Q: What does r²SCANh give for ordered Hg0.5Mg0.5S0.75Se0.25 (P3m1, #156)?
A: The calculated bandgap is 1.06 eV.

Task: estimate the GGA-PBEsol result for BiP3Se2Te4 (Imm2, #44) (under 4 GPa pressure).
Answer: density of electronic states g(E) within roughly 0.2 eV on either side of the Fermi level 0.501 states/eV per atom

Task: estimate the GGA-PBE result for TiMoCN (R3m).
Answer: cell length a 3.039 Å, unit cell dimension c 15.09 Å, theoretical density 7.008 g/cc and mean nearest-neighbour distance 2.127 Å

Q: What does MACE-MPA-0 (machine-learned potential) give for SnHfZn2O6 (R3, #146) (+0.8% biaxial strain parallel to (11-20))?
A: The atomic volume is 12.0 Å³/atom.

Q: What does r²SCAN+rVV10 give for Ge2OF2 (C2/m)?
A: The atomic volume is 15.5 Å³/atom.

Q: What does AM05 give for AgYCs2F6 (Fm-3m, #225) (+4.5% biaxial strain parallel to (110)) (remark: doubtful)?
A: The directional harmonic mean hole mass ⟨1/mh*⟩⁻¹ is 2.281 m₀.

Task: estimate the r²SCAN result for a sheet of WMoS3Se (+0.8% uniaxial strain in its plane, at right angles to a shortest lattice vector).
Answer: calculated lowest direct bandgap 1.743 eV

Q: What does GGA-PBEsol give for Al4SbAs3 (P-43m) (+1.5% biaxial strain in the (001) plane)?
A: The lowest zone-centre optic mode frequency (negative when imaginary) is 79.32 cm^-1.

Task: estimate the r²SCAN result for HS (P63mc) (remark: doubtful: it includes the strain energy of another functional's geometry).
Answer: total energy with respect to the P41212 structure 441.0 meV atom⁻¹

Task: estimate the r²SCAN result for Cr3MnLi2O8 (P6_3mc, #186) (using the Li2MnV3O8 cell parameters).
Answer: density of electronic states g(E) within roughly 0.4 eV on either side of the Fermi level 0.288 states/eV per atom, electron spin polarization in an energy window around EF 100 % and maximum spin magnetic moment on a single atom 3.386 μB

Task: estimate the PBE0@PBE result for ordered Sn0.125Si0.875 (Cm, #8) (+1.5% uniaxial deformation along [100]).
Answer: calculated bandgap 1.33 eV

Task: estimate the HSEsol result for ScRbOSe (Pmm2, #25).
Answer: calculated bandgap 1.33 eV

Q: What does PBE+D3(BJ) give for Ga3B3N5As (P3m1, #156)?
A: The atomic volume is 10.0 Å³/atom.

Task: estimate the WC result for Ga3PAs2 (P3m1, #156).
Answer: atomic volume 22.2 Å³/atom

Task: estimate the GGA-PBE result for RbCs2Br3 (I4/mmm, #139).
Answer: Voigt–Reuss–Hill shear modulus 5.41 GPa, Hill Young's modulus EH 13.89 GPa, elastic stiffness coefficient c11 17.49 GPa, elastic stiffness coefficient c12 10.59 GPa and elastic stiffness coefficient c13 3.95 GPa

Task: estimate the MEAM (force field) result for Ni3Cr (R-3m, #166).
Answer: atomic volume 11.2 Å³/atom

Task: estimate the TPSS result for IrZrHfP (Pm, #6).
Answer: density of electronic states g(E) within roughly 0.2 eV on either side of the Fermi level 0.646 states/eV per atom

Q: What does SCAN give for In2GaSb3 (P-3m1)?
A: The density of electronic states g(E) within roughly 0.2 eV on either side of the Fermi level is 0.576 states/eV per atom.

Q: What does LDA give for WMoTe4 (P-6m2) (+3% biaxial strain in the (0001) plane, other dimensions held)?
A: The electron band mass is 0.74 m₀.

Q: What does GGA-PBEsol give for ordered Zn0.5Cd0.5Ga0.5Al1.5O4 (R3m, #160) (+0.75% biaxial strain parallel to (0001))?
A: The lattice strain perpendicular to the (0001) planes is -0.514 %.

Task: estimate the optB88-vdW result for TiSiC2 (R3m) (remark: without LO-TO splitting).
Answer: top zone-centre optical mode 733 cm^-1

In experiments on PtTi (Pm-3m) at ambient pressure, the volume is 16.26 Å³/atom (diffraction).
Task: estimate the MEAM (force field) result for β-PtTi (under 9 GPa pressure).
Answer: atomic volume 15.4 Å³/atom

Experiment gives MoB2 (P6/mmm) a formation enthalpy of -96.2 kJ/mol (hexagonal, 298 K).
Task: estimate the GGA-PBEsol result for alpha-molybdenum diboride (P6/mmm, #191).
Answer: E_form -0.34 eV per atom

Task: estimate the MACE-MPA-0+D3(BJ) (machine-learned potential) result for ordered Ga0.5Al0.5As (Cm, #8).
Answer: atomic volume 22.8 Å³/atom

Q: What does rSCAN give for CsAgF3 (I4/mcm)?
A: The density of electronic states g(E) within roughly 0.2 eV on either side of the Fermi level is 0.215 states/eV per atom.

Task: estimate the LDA result for TaZrC2 (P4/mmm, #123).
Answer: DOS at the Fermi level 0.280 states/eV per atom, mean Fermi speed 7.566 10⁵ m/s, Voigt–Reuss–Hill shear modulus 217.5 GPa, Hill Young's modulus EH 526.8 GPa, elastic stiffness coefficient c11 574.8 GPa and elastic stiffness coefficient c12 213.1 GPa

Measurements on AuLiI4 (P21/c) find a = 7.1, b = 4.339 Å (diffraction, on the paper's own axes).
Task: estimate the PBE+D3(BJ) result for AuLiI4 (P2_1/c, #14).
Answer: cell length a 7.056 Å, unit-cell edge length b 4.263 Å, unit cell dimension c 14.29 Å, theoretical density 6.167 g/cc, mean nearest-neighbour distance 2.714 Å and β angle of the conventional unit cell 117.0 degrees

Q: What does GGA-PBEsol give for Ti2Pb3SiO9 (P4/mmm, #123) (under 7.5 GPa pressure)?
A: The calculated bandgap is 1.08 eV.

Q: What does GGA-PBEsol give for ordered In0.25Ga0.25Al0.5Sb (P1, #1) (P1-ordered, unlike-pair fraction 50%) (remark: doubtful: it includes the strain energy of another functional's geometry)?
A: The E_rel (reference: Cm ordering, 46% unlike pairs) is 0.625 meV atom⁻¹.

Q: What does MACE-MPA-0 (machine-learned potential) give for Pt3Nb (Pm-3m, #221)?
A: The compression modulus is 232 GPa.

Task: estimate the GGA-PBEsol result for Ti2ZrPb3O9 (Pmm2, #25) (+1% biaxial strain parallel to (001)).
Answer: cell length a 3.997 Å, unit-cell edge length b 11.89 Å, unit cell dimension c 4.216 Å, theoretical density 7.896 g/cc, mean nearest-neighbour distance 2.022 Å and shortest bond length from Ti to its first coordination sphere 1.758 Å

Task: estimate the WC result for GeNi2O4 (Fd-3m).
Answer: magnetic moment 0.57 μB per atom